Q: What does PBEsol give for the (001) surface of zabuyelite (Li$_{2}$CO$_{3}$) (C2/c) (thickness t = 8.4 Å)?
A: The VBM depth below vacuum is 6.08 eV.

Q: What does PBE+D3(BJ) give for an atomically thin sheet of ordered GaSe$_{0.5}$S$_{0.5}$ (R3m) (3 ML) (remark: doubtful)?
A: The VBM depth below vacuum is 5.11 eV.

Task: estimate the PBEsol result for the (100) surface of tetragonal WO3 (P4/ncc) (5.3 Å film).
Answer: VBM depth below vacuum 8.41 eV

Task: estimate the rev-vdW-DF2 result for an atomically thin sheet of S1 Se1 W1 (C2/m) (3 ML).
Answer: VBM depth below vacuum 5.15 eV

Q: What does r2SCAN+rVV10 give for a sheet of Sn2S3Se (Cm) (1 layer) (remark: doubtful)?
A: The VBM depth below vacuum is 6.59 eV.

Task: estimate the PBE+D3(BJ) result for a (010)-oriented As1 B2 N1 surface (C2/m) (thickness t = 6.6 Å).
Answer: VBM depth below vacuum 4.82 eV

Q: What does PBEsol give for a (110)-oriented monoclinic NaOH surface (thickness t = 9.4 Å)?
A: The VBM depth below vacuum is 4.30 eV.

Task: estimate the PBE result for a (010)-oriented La1 O4 Ta1 surface (Cmc2$_{1}$) (thickness t = 7.5 Å).
Answer: VBM depth below vacuum 6.31 eV

Task: estimate the HSE06@PBE result for a (11$\bar{2}$0)-oriented Al2 As1 Ga1 P2 surface (P3m1) (thickness t = 3.9 Å).
Answer: VBM depth below vacuum 6.18 eV

Q: What does PBE+D3(BJ) give for an atomically thin sheet of Bi1 S1 Sb1 Te2 (R3m) (3 ML) (remark: doubtful)?
A: The VBM depth below vacuum is 5.91 eV.

Q: What does PBE give for the (100) surface of LiGaSSe (Pmn21) (5.8 Å film)?
A: The VBM depth below vacuum is 5.69 eV.

Q: What does PBE give for a (100)-oriented ordered Al$_{0.4}$Ga$_{0.6}$P surface (I$\bar{4}$m2) (thickness t = 3.9 Å)?
A: The VBM depth below vacuum is 5.79 eV.

As measured, the (110) surface of Ga1 Sb1 (F-43m) has an ionisation energy of 4.76 eV (single crystal, (110) face, photoelectric threshold).
Q: What does LDA give for a (110)-oriented Ga1 Sb1 surface (thickness t = 6.6 Å)?
A: The VBM depth below vacuum is 4.83 eV.

Task: estimate the PBEsol result for the (001) surface of orthorhombic CaTiO3 (Pnma) (8.0 Å film).
Answer: VBM depth below vacuum 6.15 eV

Q: What does PBEsol give for a (100)-oriented Br1 H1 Sr1 surface (P4/nmm) (thickness t = 10.5 Å)?
A: The VBM depth below vacuum is 5.07 eV.

Task: estimate the HSE06@PBE result for a sheet of ZnPS3 (C2/m) (1 layer).
Answer: VBM depth below vacuum 6.72 eV

Task: estimate the PBE result for a (010)-oriented Ge5 S1 Se1 Te3 surface (Cm) (thickness t = 8.2 Å).
Answer: VBM depth below vacuum 4.88 eV

Q: What does PBE+rVV10L give for a (111)-oriented Ge surface (H-terminated 16.4 Å slab)?
A: The VBM depth below vacuum is 4.40 eV.

As measured, MoS2 (2H monolayer, P63/mmc) has an ionisation energy of 6.02 eV (monolayer, UPS).
Task: estimate the PBE result for an atomically thin sheet of 3R-MoS$_{2}$ (4 ML) (remark: doubtful).
Answer: VBM depth below vacuum 5.08 eV

When the (110) surface of As1 In1 (F-43m) is measured, the ionisation energy is 5.42 eV ((110) face).
Q: What does r2SCAN give for a (110)-oriented As1 In1 surface (thickness t = 6.6 Å)?
A: The VBM depth below vacuum is 5.14 eV.

Q: What does HSE06@PBE give for a sheet of β-MgCl2 (P-3m1) (2 layers)?
A: The VBM depth below vacuum is 9.16 eV.

Task: estimate the HSE06 result for a (110)-oriented Cd1 Pb4 Te5 surface (I4/m) (thickness t = 7.1 Å).
Answer: VBM depth below vacuum 4.70 eV

Q: What does PBE give for a (11$\bar{2}$0)-oriented Al3 As1 Ga1 Sb3 surface (R3m) (thickness t = 6.5 Å)?
A: The VBM depth below vacuum is 4.92 eV.

Q: What does PBEsol give for a (110)-oriented Na2 P1 S3 surface (C2/m) (thickness t = 11.1 Å)?
A: The VBM depth below vacuum is 4.98 eV.

Q: What does PBEsol give for a (001)-oriented As3 Hg2 I1 surface (C2/c) (thickness t = 4.2 Å)?
A: The VBM depth below vacuum is 5.12 eV.

Q: What does revPBE give for a sheet of Hf4TeS7?
A: The VBM depth below vacuum is 5.70 eV.

In the lab, BaSe (cubic, Fm-3m) shows an ionisation energy of 4.7 eV (298 K, photoelectric threshold).
Task: estimate the SCAN result for a (110)-oriented B1 BaSe surface (thickness t = 13.9 Å).
Answer: VBM depth below vacuum 4.03 eV

Task: estimate the PBE0@PBE result for a (100)-oriented Bi1 Nb1 O8 Si2 surface (I$\bar{4}$m2) (thickness t = 10.3 Å).
Answer: VBM depth below vacuum 7.80 eV

Task: estimate the PW91 result for a (010)-oriented ordered Sb$_{2}$S$_{1.5}$Te$_{1.5}$ surface (C2/m) (thickness t = 4.1 Å).
Answer: VBM depth below vacuum 4.96 eV

Q: What does r2SCAN give for a (001)-oriented wolframite InTaO$_{4}$ surface (thickness t = 10.3 Å)?
A: The VBM depth below vacuum is 7.02 eV.

Experimentally, HgS (phase not stated) has an ionisation energy of 5.9 eV (photoelectric threshold).
Q: What does PBE give for a (10$\bar{1}$0)-oriented wurtzite HgS surface (thickness t = 14.7 Å)?
A: The VBM depth below vacuum is 5.57 eV.

Task: estimate the LDA result for a (11$\bar{2}$0)-oriented La1 O3 Y1 surface (P3m1) (thickness t = 7.6 Å).
Answer: VBM depth below vacuum 4.41 eV